formula  space group  case  observed  method  remark  result
EuGe2-type CaSi2  P-3m1  (11-20) surface, 11.6 Å film  -  DFT-PBEsol  -  surface energy γ 0.87 J/m²
(1 0 0) TaNbN surface  P4/nmm  6.2 Å slab  -  DFT-PBEsol  -  WF 3.70 eV
ordered Al₀.₅In₀.₅N  P3m1  -  -  PBE+D3(BJ)  -  volume 13.1 Å³ per atom
Cu₂HgBr₄  I4̄2m  silver-on-mercury substitution, substitution level 1/5  -  DFT (LDA)  -  substitution energy E_sub 0.12 eV
ordered In₀.₄Ga₀.₂Al₀.₄As  Cm  neutral arsenic-on-aluminum antisite (site 1 of 2), relative to the pure elements, supercell of 30 atoms  -  DFT-PBEsol  -  E_form 2.02 eV
Ga₂AlPAs₂  Pm  neutral arsenic-on-phosphorus antisite (next to 3 Al and 1 Ga), relative to the pure elements, supercell of 24 atoms  -  PBEsol+D3(BJ)  doubtful: it includes the strain energy of another functional's geometry  E_form 0.24 eV
(101̄0) hexagonal caesium cadmium bromide surface  -  13.2 Å slab  bulk CsCdBr3 (P63/mmc): optical gap = 4.1 eV (experimental value quoted from earlier work)  DFT-PBEsol  -  calculated lowest direct bandgap 3.006 eV
MgCNi₃  R3̄m  boron-on-carbon substitution, substitution level 1/7  -  DFT-PBE  doubtful  D(E) averaged from about 0.4 eV below to about 0.4 eV above EF 0.679 states/eV per atom
ScCu2GaO4  P-3m1  -  -  hybrid DFT (HSE06)  -  calculated VBM–CBM gap 2.54 eV
sodium thioarsenate (Na₃AsS₄)  P4̄2₁c  (0 0 1) face, 7.2 Å slab  -  DFT-PBE  -  average nearest-neighbour interatomic distance 2.441 Å; slab thickness d between the centres of the outermost atoms 6.596 Å; minimum interatomic distance 2.186 Å
CsVAs₂Te₇  C2  -  -  AM05  -  net magnetization 0.18 Bohr magnetons per atom
ordered Al₀.₂In₀.₆Ga₀.₂P  Pm  -  -  DFT-PBE  -  volume 24.1 Å³ per atom